Calculated properties

Q: What does DFT (PBEsol) give for CsKLi2Sn2S4 (Cm)?
A: The mean atomic volume is 26.9 A^3/atom.

Q: What does MACE-MPA-0 (machine-learned potential) give for CuMoNb$_{2}$ (P4/mmm)?
A: The mean atomic volume is 16.0 A^3/atom.

Task: estimate the SevenNet-0+D3(BJ) (machine-learned potential) result for Sc3InGaN5 (Imm2).
Answer: mean atomic volume 11.1 A^3/atom

Q: What does DFT (r2SCAN) give for RbCrF6 (R-3) (-3.6% biaxial strain in the (0001) plane)?
A: The mean atomic volume is 14.1 A^3/atom.

Q: What does r²SCAN+D3(BJ)+SOC give for ZrPt2 (I4/mmm)?
A: The mean atomic volume is 17.2 A^3/atom.

Task: estimate the GFN1-xTB (tight binding) result for InAlP2 (P-4m2) (at 2 GPa).
Answer: mean atomic volume 23.2 A^3/atom

Task: estimate the hybrid DFT (HSE06) result for TaVB4 (P6/mmm) (1 + 1 superlattice).
Answer: mean atomic volume 8.4 A^3/atom

Task: estimate the TM result for Au$_{4}$GaMg$_{4}$Sn$_{3}$ (P$\bar{4}$3m).
Answer: mean atomic volume 21.3 A^3/atom

Q: What does r²SCAN+D3(BJ) give for Al$_{3}$Ge (Pm$\bar{3}$m)?
A: The mean atomic volume is 16.2 A^3/atom.

Q: What does PET-MAD-S 1.6 (machine-learned potential) give for Al$_{2}$AsSb (P3m1)?
A: The mean atomic volume is 26.2 A^3/atom.

Q: What does PET-MAD-S 1.6+D3(BJ) (machine-learned potential) give for CuAu-ordered AlCuSe$_{2}$ (P$\bar{4}$m2) (+1.6% uniaxial strain parallel to [110])?
A: The mean atomic volume is 21.2 A^3/atom.
In experiments on unstrained AlCuSe2 (I-42d), the volume is 21.54 Å³/atom (diffraction).

Q: What does HSEsol give for TaNb2Mn3 (P4/mmm)?
A: The mean atomic volume is 13.8 A^3/atom.